Ba3In2O6 (I4/mmm), -0.75% strain applied along the [100] axis
functional: r2SCAN
me*: 0.36 m_0

RuAuCd2In2 (P4/mmm)
functional: HSE12s
calculated band-gap energy: 0.00 eV

sulphur (S) (C2/m), P = 4 GPa
functional: GW (G0W0 from HSE06)
calculated smallest direct gap: 1.829 eV

PdIn2 (Fm-3m)
functional: r2SCAN
elastic stiffness c44: 28.88 GPa
νH: 0.361
polycrystalline P-wave velocity: 3.842 km/s
S-wave velocity of the polycrystalline material: 1.793 km/s
Debye temperature (elastic): 215.2 K

MnCrB4 (P6/mmm)
functional: HSEsol
mean density of states in a window of roughly ±0.4 eV centred on EF: 0.181 states/eV per atom
near-EF spin polarization: 37.24 %
largest single-site spin moment (m_max): 3.296 μB

γ-gallium(II) selenide, +2.4% strain applied along the [1-100] axis
functional: PET-OMat-S+D3(BJ) (machine-learned potential)
volume per atom: 24.8 Å3/atom
measured: unstrained GaSe (P63/mmc): volume 24.24 Å³/atom (diffraction)

Pb3In2O5Se (P4/mmm)
functional: EV93
remark: doubtful
⟨ε∞⟩: 9.071
directionally averaged long-wavelength refractive index: 3.012

titanium (Ti) (Pm-3n)
functional: r2SCAN
density ρ: 4.478 g/cc
mean nearest-neighbor separation: 2.686 angstrom
lattice parameter along the a axis: 5.217 angstrom
mean radius of the first coordination shell around the titanium site: 3.006 angstrom
measured: Ti (α, hexagonal, P63/mmc): density 4.5 g/cm³